Computed values

According to PBE+D3(BJ), Bi$_2$Sb$_2$SeTe$_5$ [Cm] (remark: doubtful: the gap is so narrow that the bands may be crossed or inverted) has a calculated minimum vertical band gap of 0.129 eV.

At the GW (G0W0@PBE) level, Al$_2$O$_3$ [R3m] (uniaxially strained by +0.8% along [0001]) shows a calculated minimum vertical band gap of 6.338 eV. When unstrained Al2O3 (corundum, R-3c) is measured, the band gap is 9.1 eV (300 K, normal-incidence specular reflectance).

At the LDA level, SnGeSSe [Pm] shows a calculated minimum vertical band gap of 0.921 eV.

At the HSE06@PBE level, BaSnO3 [Cmmm] (on the lattice of PbSnO3) shows a calculated minimum vertical band gap of 2.703 eV. As measured, unstrained BaSnO3 (cubic perovskite, Pm-3m) has a smallest direct gap of 3.1 eV (single crystal, optical transmission).

According to PBEsol, Ag2ZnSiSe4 [I-4] has a calculated minimum vertical band gap of 0.658 eV.

At the LDA level, ScGe$_2$SbSe$_5$ [P3m1] shows a calculated minimum vertical band gap of 0.593 eV.

According to HSE06+D3(BJ)-ATM, Y$_6$AlN$_7$ [C2/m] has a calculated minimum vertical band gap of 1.831 eV.

At the PBE level, GaAlO3 [R3c] (+1.6% biaxial strain in the (0001) plane, other dimensions held) shows a calculated minimum vertical band gap of 3.405 eV. Experimentally, GaAlO3 (alloy, R-3c) has a band gap of 6.45 eV (film, XPS energy-loss onset).

According to rev-vdW-DF2, GaB$_3$N$_2$P$_2$ [R3m] has a calculated minimum vertical band gap of 1.082 eV.

At the PBE level, Ba$_2$TiZrO$_6$ [P4/mmm] (at a pressure of 1.5 GPa) shows a calculated minimum vertical band gap of 2.073 eV.

At the PBE0@PBE level, B3 BeS (uniaxially strained by -3% along [001]) shows a calculated minimum vertical band gap of 7.433 eV.

According to r2SCAN+D3(BJ), GaAlN$_2$ [Pmc2$_1$] has a calculated minimum vertical band gap of 3.560 eV.